Formula, Space group, Method, Mean atomic volume [A^3/atom], lab value
MgV4O8, Cm, r²SCAN+U, 11.5, -
Sr4AlSn8, Pmm2, r2SCAN, 31.6, -
CaNi2SiAs, I4mm, r2SCAN, 15.6, -
Zr6RhAs2, P-62m, r2SCAN, 20.0, -
Nb4Mo3Fe, Pmmm, r2SCAN, 16.2, -
Na3Sm2TbTe6, C2/m, r²SCAN+rVV10, 31.8, -
SnTe2, I-42d, r²SCAN+rVV10, 37.6, -
Zr3Al, Pm-3n, r2SCAN, 21.3, Zr3Al (Pm-3m): volume 21.18 Å³/atom (diffraction)
LuVF6, C2/m, r²SCAN+U, 16.2, -
C14H12F2N4S2, P-1, r²SCAN+rVV10, 10.1, -
Mg15V, P-6m2, r2SCAN, 22.0, -
PuHBr4, P-1, r²SCAN+rVV10, 30.5, -
Sr2Zn3Si, Fmmm, r2SCAN, 24.4, -
V5WAl2, P-4m2, r2SCAN, 14.0, -
WHBr6, P-1, r²SCAN+U+rVV10, 27.2, -
Cs2MoIO4F5, Cmc2_1, r2SCAN, 19.2, -